First-principles data

When Cs₂HfF₆ in P3̄m1, no. 164 is calculated with HSEsol (remark: the highest of several in any direction), the ωLO(Γ) is 541 1/cm.

We ran r²SCAN+rVV10, corrected for spin-orbit coupling on Re₃B in Cmcm, no. 63 and found that its enthalpy of formation is -0.20 eV/atom.

We ran optB88-vdW on cubic Laves phase LuAl₂ and found that its enthalpy of formation is -0.49 eV/atom.

As measured, KSbSe2 (P-1) has a volume of 30.48 Å³/atom (diffraction). We ran PBE on KSbSe₂ in P1̄, no. 2 and found that its volume per atom is 34.6 Å3/atom.

In the lab, CoS2 (Pa-3) shows a bulk modulus of 94 GPa (X-ray diffraction in a diamond anvil cell). When pyrite CoS₂ is calculated with PBE+D3, the bulk modulus B0 is 124 GPa.

As measured, Ni3Al (Pm-3m) has an ordered moment of 0.075 μB (cubic Cu3Au type (L1_2), for Ni, magnetisation). We ran revPBE on L12 Ni₃Al and found that its spin moment at the Ni site is 0.28 μB.

When Ag2MoI4O14 in C2/c (on the r2SCAN structure) is calculated with LC-ωPBE, the theoretical Eg is 8.42 eV.

As measured, PbBiO2Cl (Cmcm) has an optical gap of 2.45 eV (at an unstated temperature, by diffuse reflectance, on a powder). We ran r²SCAN0 on perite PbBiO₂Cl and found that its theoretical Eg is 4.15 eV.

We ran PBEsol on filled skutterudite PrFe₄P₁₂ and found that its effective isotropic shear modulus μ is 126 GPa, its isotropic Young's modulus is 304 GPa, its orientation-averaged Poisson's ratio is 0.209, its elastic constant C11 is 355 GPa, its elastic constant C12 is 83.9 GPa and its elastic constant C13 is 83.9 GPa.

When SnTe (Fm-3m) is measured, the band gap is 0.3 eV (0 K). We ran B3LYP on rock salt SnTe in Fm3̄m, no. 225 and found that its theoretical minimum vertical gap between the valence and conduction bands is 0.98 eV.

When Li2IrO3 (C2/m) is measured, the band gap is 0.34 eV (optical conductivity onset). When alpha-Li2IrO3 in C2/m is calculated with B3LYP, the theoretical minimum vertical gap between the valence and conduction bands is 1.99 eV.

We ran MS2 on Cs₂CuCl₄ in Pnma, no. 62 and found that its theoretical Eg is 1.28 eV.

As measured, Ni3S4 (Fd-3m) has a formation enthalpy of -301.11 kJ/mol (298 K). We ran optB86b-vdW on spinel Ni₃S₄ and found that its enthalpy of formation is -0.46 eV/atom.

Experiment gives TiRh (P4/mmm) a volume of 14.60 Å³/atom (diffraction). When TiRh in P4/mmm, no. 123 is calculated with r²SCANh, the volume per atom is 14.8 Å3/atom.

In experiments on Cr3B4 (Immm), the volume is 8.20 Å³/atom (diffraction). When Cr3B4 in Immm is calculated with revPBE, the volume per atom is 8.1 Å3/atom.

Measurements on LaTi2Al20 (Fd-3m) find a volume of 17.52 Å³/atom (298 K, diffraction). We ran vdW-DF3-opt2 on LaTi₂Al₂₀ in Fd3̄m, no. 227 and found that its volume per atom is 17.3 Å3/atom.

We ran optB86b-vdW on gillespite (BaFeSi₄O₁₀) (remark: in its own antiferromagnetic order) and found that its magnetic moment is 0.00 Bohr magnetons per atom.

Experiment gives SrO (Fm-3m) a volume of 17.01 Å³/atom (diffraction). When rock salt SrO in Fm3̄m, no. 225 is calculated with RPBE, the volume per atom is 18.2 Å3/atom.

Measurements on BaO (Fm-3m) find a formation enthalpy of -548 kJ/mol (quoted experimental value). We ran revPBE on rock salt BaO and found that its enthalpy of formation is -2.38 eV/atom.

As measured, Pb2MnO4 (P-421c) has a = 12.773, c = 5.142 Å (diffraction). We ran r²SCAN+D3 on Pb₂MnO₄ in P4̄2₁c, no. 114 and found that its lattice parameter a is 12.792 Å and its c lattice constant is 5.113 Å.

In the lab, CsYHgSe3 (Cmcm) shows a volume of 30.65 Å³/atom (153 K, diffraction). When CsYHgSe3 in Cmcm is calculated with vdW-DF3-opt2, the volume per atom is 30.6 Å3/atom.

In the lab, CaAl2 (Fd-3m) shows a Young's modulus of 85.5 GPa (nanoindentation) and a C11 of 97 GPa. We ran LDA on MgCu2-type CaAl₂ and found that its effective isotropic shear modulus μ is 45.7 GPa, its isotropic Young's modulus is 111 GPa, its orientation-averaged Poisson's ratio is 0.209, its elastic constant C11 is 125 GPa, its elastic constant C12 is 32.7 GPa and its elastic constant C13 is 32.7 GPa.

As measured, Dy4GaSbS9 (Aea2) has a = 13.476, b = 13.81, c = 14.011 Å (293 K, diffraction, on the paper's own axes). When Dy₄GaSbS₉ in Aea2, no. 41 is calculated with HSEsol, the lattice parameter a is 13.340 Å, the lattice parameter b is 13.644 Å and the c lattice constant is 13.919 Å.

As measured, Cs2CdGe3S8 (P212121) has a = 7.419, b = 12.51, c = 17.084 Å (293 K, diffraction, on the paper's own axes). We ran rev-vdW-DF2 on Cs₂CdGe₃S₈ in P2₁2₁2₁, no. 19 and found that its lattice parameter a is 7.440 Å, its lattice parameter b is 12.314 Å and its c lattice constant is 17.191 Å.